Benchmark for GdFe2 (Fd-3m)

Net moment. Calculations give 1.367 μB/atom with PBEsol. In the lab it is 1.2 μB (saturation moment per atom, C15 Laves (MgCu2 type)), 1.13 μB (saturation moment per atom, MgCu2 type) and 1.18 μB (saturation moment per atom, C15 Laves phase).

Lattice constant a. Calculations give 7.117 Å with PBEsol. Measurements give 7.39 Å (MgCu2 type (C15), X-ray diffraction).

Bulk modulus. Calculations give 121 GPa with PBEsol. Experiment gives 104 GPa (powder, energy-dispersive XRD in diamond anvil cell).